DFT results

Zr3TiC2Sn2 in No. 156 was studied in PBEsol, where its atomic volume equals 16.8 Å³ per atom. Within EAM (force field), AlNi2Cu5 in No. 12 (5 GPa) is found to have an atomic volume of 11.5 Å³ per atom. ZrI2 in No. 164 was studied in rev-vdW-DF2, where its atomic volume equals 30.7 Å³ per atom. In experiments on ZrI2 (P21/m), the volume is 31.61 Å³/atom (diffraction). Within SevenNet-l3i5 (machine-learned potential), A15 Fe is found to have an atomic volume of 11.5 Å³ per atom. Experiment gives Fe (Im-3m) a volume of 11.70 Å³/atom (8 K, diffraction). Within PET-OMat-S (machine-learned potential), BaCoBi2 in No. 63 is found to have an atomic volume of 29.4 Å³ per atom. CoNi2Ga in No. 123 (-2% equibiaxial strain in (001)) was studied in AM05, where its atomic volume equals 10.8 Å³ per atom. Within HSE06, Cd3HgTe4 in Fmm2 (+0.75% uniaxial strain along [110]) is found to have an atomic volume of 35.4 Å³ per atom. Within SevenNet-0 (machine-learned potential), NaSbS2 in No. 12 is found to have an atomic volume of 24.3 Å³ per atom. In the lab, NaSbS2 (P-1) shows a volume of 23.95 Å³/atom (diffraction). Within PBEsol, Mg6STe5 in P3m1 is found to have an atomic volume of 31.4 Å³ per atom. Within PET-OMat-S (machine-learned potential), CaMnAsH in P4/nmm (at 15 GPa) is found to have an atomic volume of 12.9 Å³ per atom. Within r2SCAN, Sr2IrPtGa4 in No. 38 (-0.75% equibiaxial strain in (001)) is found to have an atomic volume of 21.4 Å³ per atom. CuAuInAlTe4 in No. 82 (+0.8% equibiaxial strain in (110)) was studied in PET-OMAD-S (machine-learned potential), where its atomic volume equals 30.0 Å³ per atom. Within r2SCAN, Pd3Au2Ga2 in No. 12 ([001] axis strained uniaxially by -1%) (remark: doubtful: the cells may differ in a second way, such as a distortion that only some of them made, so their differences needn't come from the stated change) is found to have an atomic volume of 16.1 Å³ per atom. Within PET-MAD-S 1.6 (machine-learned potential), YTaGe in No. 139 is found to have an atomic volume of 21.3 Å³ per atom. TaSn3Te8 in No. 164 was studied in r2SCAN+D3(BJ), where its atomic volume equals 31.4 Å³ per atom. TiSe in No. 62 ([001] axis strained uniaxially by +1.6%) was studied in r2SCAN, where its atomic volume equals 17.7 Å³ per atom. In the lab, unstrained TiSe (Pnma) shows a volume of 17.56 Å³/atom (diffraction).